DFT results

Q: What does GW (G0W0 from LDA) give for PbBaO2 [P4/mmm, tetragonal]?
A: The calculated E_gap is 1.34 eV.

Experiment gives unstrained TiZrO4 (orthorhombic, Pbcn) a density of 5.15 g/cm³ (theoretical density from unit cell).
Task: estimate the PBEsol result for TiZrO4 [Cmmm, orthorhombic] (+1.6% biaxial strain in the (100) plane).
Answer: unit-cell edge length a 6.591 angstrom, length of lattice vector b 6.814 angstrom, unit cell dimension c 3.157 angstrom, density 4.757 g cm⁻³, average nearest-neighbor distance 1.994 angstrom and distance from titanium to the closest atom in its first coordination shell 1.948 angstrom

Task: estimate the PBEsol result for HfNbO4 [Pc].
Answer: density 8.457 g cm⁻³, average nearest-neighbor distance 2.054 angstrom, unit-cell edge length a 5.043 angstrom, length of lattice vector b 5.089 angstrom, unit cell dimension c 5.244 angstrom and cell angle beta (conventional cell) 101.9 °

Q: What does vdW-DF-cx give for AgSbCl4 [C2/m, monoclinic] (+3% biaxial strain in the (100) plane) (remark: doubtful)?
A: The CBM effective mass is 0.85 m₀.

Q: What does PBE+D3(BJ) give for WMoSe3Te [P3m1] (-1.5% uniaxial strain along [1-100])?
A: The atomic volume is 20.6 Å³/atom.

Q: What does LDA give for Sr2SBr2 [Ibam, orthorhombic] (remark: doubtful: it relaxed to a cell whose proportions differ from the given one's by over 8%)?
A: The directional harmonic mean hole mass ⟨1/mh*⟩⁻¹ is 1.103 m₀.

Q: What does LDA give for NbW4 [C2/m]?
A: The average DOS within approximately ±0.2 eV of the Fermi level is 0.408 states/eV per atom.

Task: estimate the PBEsol result for VPtLa2O6 [P4/mmm, tetragonal].
Answer: E_f -2.33 eV atom⁻¹

Task: estimate the r2SCAN+SOC result for SnMgSiO5 [Amm2, orthorhombic] (+2.4% uniaxial strain along [001]).
Answer: atomic volume 11.2 Å³/atom

Q: What does HSE06@PBE give for AlGaIn2O6 [R3, rhombohedral] (+2.4% biaxial strain in the (0001) plane, other dimensions held)?
A: The calculated smallest direct gap is 3.154 eV.

Q: What does r²SCAN give for HfTa2TiO8 [Cmmm]?
A: The total magnetic moment per atom is 0.15 Bohr magnetons per atom.

Q: What does CHGNet 0.3.0 (machine-learned potential) give for La2FeAlO6 [P4/mmm] (at 20 GPa)?
A: The atomic volume is 10.7 Å³/atom.

Experiment gives unstrained GaSe (P63/mmc) a volume of 24.13 Å³/atom (diffraction).
Task: estimate the r2SCAN+D3(BJ) result for 2H beta-GaSe (+2.4% biaxial strain in the (0001) plane).
Answer: atomic volume 25.4 Å³/atom

Q: What does PBE give for Si7C6Ge [Imm2] (+1.6% uniaxial strain along [001])?
A: The average DOS within approximately ±0.4 eV of the Fermi level is 0.076 states/eV per atom, the strain energy is 2.059 meV atom⁻¹ and the uniaxial tensile stress (negative in compression) is 3.884 GPa.

Q: What does PBE0 give for La2ScAlO6 [R-3] (+1.6% biaxial strain in the (0001) plane)?
A: The calculated E_gap is 6.76 eV.

Task: estimate the MS2 result for InGaP2 [Fdd2] (remark: doubtful: it includes the strain energy of another functional's geometry).
Answer: relative energy vs. Pmn21 ordering -6.285 meV atom⁻¹

Q: What does CHGNet 0.3.0 (machine-learned potential) give for Mo2W3Ta [Cm, monoclinic] (-2% uniaxial strain along [010])?
A: The strain energy is 2.408 meV atom⁻¹ and the uniaxial tensile stress (negative in compression) is -2.433 GPa.

Q: What does PBE give for Al2NP [P3m1, trigonal] (-2.25% biaxial strain in the (10-10) plane)?
A: The atomic volume is 14.8 Å³/atom.

Task: estimate the PBE result for AgAs2 [I4/mcm].
Answer: average DOS within approximately ±0.2 eV of the Fermi level 0.378 states/eV per atom and ΔE relative to Pnnm 118.7 meV atom⁻¹

Q: What does r²SCAN give for Ta3WN2 [Imm2, orthorhombic]?
A: The density is 16.21 g cm⁻³, the average nearest-neighbor distance is 2.159 angstrom, the unit-cell edge length a is 4.367 angstrom, the length of lattice vector b is 4.376 angstrom, the unit cell dimension c is 8.089 angstrom and the average of the 3 shortest interatomic distances from the Ta site is 2.180 angstrom.

Q: What does HSE06@PBE give for a 2D form of GaTlSSe?
A: The calculated E_gap is 2.19 eV.

Task: estimate the PET-OMAD-S (machine-learned potential) result for AlSc2YN4 [Cm, monoclinic] (Cm order with 46% unlike pairs).
Answer: atomic volume 11.4 Å³/atom

Task: estimate the PBEsol result for In2NP [Pmc2_1, orthorhombic] (+2% uniaxial strain along [100], other dimensions held).
Answer: average nearest-neighbor distance 2.280 angstrom, distance from indium to the closest atom in its first coordination shell 2.181 angstrom and distance from In to its farthest first-shell neighbor 2.243 angstrom

Task: estimate the PBEsol result for Cd3Mg2O5 [Imm2, orthorhombic].
Answer: atomic volume 14.3 Å³/atom